Calculated properties

Experiment gives the (433) surface of W (Im-3m) a work function of 4.2 eV ((433) face). We ran LDA on rescaled PBEsol geometries on the (433) face of wolfram (space group Im-3m, #229) (stepped surface with (211) terraces, unreconstructed) (remark: not checked against measurements) and found that its electron work function is 4.38 eV.
When the (001) face of nickel trialuminide (space group Pnma, #62) (cementite-type structure, axes c < a < b, 19.0 Å slab, relaxed in the 1×1 cell, cut between atomic planes 1.10 Å apart, with Al outermost on both sides) is calculated with r2SCAN meta-GGA, the electron work function is 4.18 eV.
When cleavage along a (111) plane doped with W at Co sites in cobalt disilicide (space group Fm-3m, #225) (fluorite-type structure, 2.05 W per nm² (1 per 4 primitive surface cells), charge-neutral cell, cleaved between atomic planes 1.53 Å apart, Si-terminated on both sides, W on the relaxed surface after cleavage) is calculated with r2SCAN meta-GGA, the electron work function (of the face with W) is 4.94 eV.
In the lab, VN (Fm-3m) shows a work function of 3.56 eV. We ran r2SCAN meta-GGA on the (110) face of vanadium mononitride (space group Fm-3m, #225) (15.9 Å thick slab, relaxed (1×1) surface cell, cleaved between planes 1.45 Å apart, both surfaces terminated by V and N) (remark: a lower magnetic state may have been missed; in r2SCAN the structure is unstable, or nearly so, even before it's strained; may depend on the slab's thickness; r2SCAN probably overstates the clean faces' magnetism) and found that its electron work function is 4.01 eV.
In experiments on TiN (Fm-3m), the work function is 3.74 eV (approximate value). We ran DFT (PBEsol) on the (221) face of titanium mononitride (space group Fm-3m, #225) (unreconstructed vicinal of Ti-terminated (111), edge termination second lowest in energy in PBEsol at midpoint chemical potentials, minimum coordination 2 (on Ti), Δn_N = −0.33 per period relative to crystal and terraces) (remark: not checked against measurements) and found that its electron work function is 3.99 eV.
Experimentally, Co (phase not stated) has a work function of 5 eV (typical literature value). When the (6-1-50) surface of Co (space group P63/mmc) (unreconstructed, terrace ending in a close pair of planes, vicinal to (10-10), second lowest-energy edge termination in PBEsol, whose least coordinated atom is Co with 5 neighbours) is calculated with LDA on rescaled PBEsol geometries (remark: not checked against measurements), the electron work function is 4.89 eV.
In the lab, the (211) surface of Nb (Im-3m) shows a work function of 4.45 eV ((211) face). We ran r2SCAN meta-GGA on the (211) surface of Nb (space group Im-3m) (16.2 Å slab, relaxed in the 1×1 cell, cut between atomic planes 1.35 Å apart) (remark: r2SCAN probably overstates the clean faces' magnetism) and found that its electron work function is 3.81 eV.